DFT results

KMg₂Cd₂Sb₃ [R3̄m]; r2SCAN meta-GGA (remark: without LO-TO splitting); highest zone-center phonon frequency: 297 cm-1
gold (Au), +1% [110] uniaxial strain; MACE-MPA-0 (machine-learned potential); volume: 18.1 Å³/atom; vs observed: unstrained Au (Fm-3m): volume = 16.88 Å³/atom (293 K, diffraction)